DFT results

- AgAl3 (I4/mmm): DFT (PBEsol) bulk modulus 92 GPa
- Pt2Ga3 (P-3m1): DFT (PBEsol) room-temperature resistivity 15.7 μΩ-cm
- CoPtIrAl3 (P4mm): DFT (PBEsol) ρ 11.20 g/cm³, average nearest-neighbor distance 2.539 Å, lattice parameter a 2.860 Å, unit-cell edge length c 9.561 Å, average distance from the Ir site to its 8 nearest neighbors 2.581 Å
- wurtzite AlN (P63mc): PBE+D3(BJ) volume 10.4 Å^3/atom; vs experiment: volume 10.43 Å³/atom (diffraction)
- CaPbS2 (P4/mmm): rev-vdW-DF2 (remark: doubtful) energy of mixing ΔE_mix (reference states: CaS and PbS, both in space group Fm-3m) 34.20 meV/atom
- zinc-blende CdSe: WC calculated minimum vertical band gap 0.395 eV; vs experiment: band gap 1.7 eV (zincblende, 300 K)
- InSb-I: DFT (PBEsol) VRH Poisson's ratio 0.299, longitudinal sound velocity vl (polycrystalline) 3.491 km/s, aggregate shear-wave velocity VS 1.870 km/s, elastic Debye temperature θD 190.7 K; vs experiment: Poisson's ratio 0.27 (sphalerite), longitudinal speed of sound 3.7 km/s, transverse speed of sound 1.91 km/s (293 K), Debye temperature 200 K (calorimetric, limit at 0 K)
- TiWN2 (P-6m2): PET-OMAD-S (machine-learned potential) elastic stiffness constant C44 192.1 GPa, VRH Poisson's ratio 0.221, longitudinal sound velocity vl (polycrystalline) 7.242 km/s, aggregate shear-wave velocity VS 4.333 km/s, elastic Debye temperature θD 668.2 K